r2SCAN+rVV10 gives carbon (C) (space group Fmmm) a lattice constant a of 2.456 Å, a lattice constant b of 4.251 Å and a lattice constant c of 6.759 Å. Experimentally, C (Fmmm) has a = 2.456, b = 4.254, c = 6.696 Å (diffraction, on the paper's own axes).
PBE+D3(BJ) predicts that a sheet of TiSeTe (space group P3m1) (number of layers: 5) has a mean distance to the nearest neighbour of 2.608 Å, a height between the outermost atoms of 28.28 Å and a mean spacing of the layers of 6.241 Å.
PBEsol gives a neutral vacant Ca site (Va_{Ca}) in CaMg₄O₅ (space group R3̄m) (simulation box of 40 atoms) a calculated widest gap near the Fermi level of 4.255 eV and a calculated gap between filled and empty levels of 0.000 eV.
PBEsol predicts that the LaIrP(110) surface (space group I4₁md) (slab thickness = 5.8 Å) has a mean distance to the nearest neighbour of 2.501 Å, a distance between the film's outermost nuclei of 4.156 Å and a shortest distance between two atoms of 2.270 Å.
r2SCAN predicts that a (100) film of iridium ditelluride (IrTe₂) (ca. 10 Å thick, outermost tellurium exchanged for selenium) has a work function of 5.3 eV.
r2SCAN predicts that a neutral Ca interstitial (Caᵢ) in Ca₂Mg₄AsN₃ (space group Cm) (simulation box of 50 atoms) has a calculated widest gap near the Fermi level of 0.616 eV and a calculated gap between filled and empty levels of 0.616 eV.
PBEsol predicts that a neutral vacant F site (Va_{F}) in chromium trifluoride (CrF₃) (space group R3̄c) (simulation box of 32 atoms) has a net spin moment of the cell of 25 μB and a largest spin moment on one atom of 2.604 μB.
SevenNet-l3i5 (machine-learned potential) predicts that MgZnSiO₄ (space group Imma) has a formation energy of -2.3 eV per atom.
PBE predicts that a neutral Zr vacancy (site 3 of 3) in Zr10Al6O (space group P-31m) (34-atom cell) has a mean outward shift of the defect site's first shell of neighbours of -0.139 Å and a largest shift of a host atom of 0.225 Å.
PBEsol predicts that Ga replacing Si (Ga_{Si}) (site 2 of 7) in 21R-silicon carbide (doped with 4.76% gallium) has a lattice constant a of 3.090 Å, a lattice constant c of 53.05 Å, a mean distance from the doped site to its 4 nearest neighbours of 1.996 Å and a change in volume per atom of 0.866 %.
PBE gives zinc blende germanium carbide a calculated band gap of 1.7 eV.
r2SCAN predicts that As replacing Te (As_{Te}) in mercuric telluride (HgTe) (space group P3₂21) (substitution level 1/12) has a substitution energy of 1.1 eV.